Computed values

hexagonal AgAu4In (P-6m2) | PET-OMat-S (machine-learned potential) | formation energy: -0.07 eV/atom
monoclinic ordered AlTa0.5Nb0.5O4 (Cm) | PBEsol (remark: doubtful: it includes the strain energy of another functional's geometry) | formation energy: -2.95 eV/atom
trigonal In2AlSb2As (P3m1) | PET-MAD-S 1.6 (machine-learned potential) | volume: 30.8 Å³/atom
LaAuAl3 (I4mm) | revPBE | density of states within about 0.2 eV of the Fermi level: 0.269 states/eV per atom
orthorhombic ordered Al0.5In0.5 (Imma) | PBE (remark: doubtful) | energy relative to the P4/mmm order: 7.189 meV/atom
monoclinic ordered Ga0.75Al0.25N (Cm) | LDA | calculated band gap: 2.61 eV [experimental value: Ga0.75Al0.25N (alloy, P63mc): band gap = 3.95 eV (film, 106 nm, 300 K, spectroscopic ellipsometry)]
CoFe (Pm-3m) | WC | formation energy: -0.03 eV/atom
Ga6AlP2As5 (Cm), +0.5% uniaxial strain along [100] | SevenNet-l3i5 (machine-learned potential) | volume: 22.8 Å³/atom